As measured, SbSe2Tl (Cmmm) has a volume of 28.21 Å³/atom (diffraction). Within DFT-PBE, SbSe2Tl (No. 11) is found to have an average volume per atom of 30 Å³/atom.
Within r2SCAN+rVV10, CdCl2ITl (No. 74) is found to have an average volume per atom of 30 Å³/atom.
BiBr2CuTe (No. 164) was studied in HSEsol, where its average volume per atom equals 30 Å³/atom.
Within DFT-r2SCAN, FeCrF6 (R-3) is found to have an average volume per atom of 12 Å³/atom.
When Co3V (P6/mmm) is measured, the volume is 11.21 Å³/atom (diffraction). D019 Co3V (No. 194) was studied in DFT-PBE, where its average volume per atom equals 11 Å³/atom.
Ge2O6V (No. 136) was studied in DFT-PBE, where its average volume per atom equals 10 Å³/atom.
ScHfN2Cl (P3m1) was studied in r2SCAN+rVV10, where its average volume per atom equals 15 Å³/atom.
Within DFT-r2SCAN, N5Ta4Ti (No. 194) is found to have an average volume per atom of 10 Å³/atom.
BeCu2S2 (No. 115) was studied in DFT-HSE06, where its average volume per atom equals 14 Å³/atom.
CaI4Sr (No. 119) was studied in r2SCAN+rVV10, where its average volume per atom equals 45 Å³/atom.
LiO4Rb2Ta (No. 82) was studied in r2SCAN+rVV10, where its average volume per atom equals 17 Å³/atom.
NpPd6Sr2 (No. 164) was studied in DFT-PBE, where its average volume per atom equals 20 Å³/atom.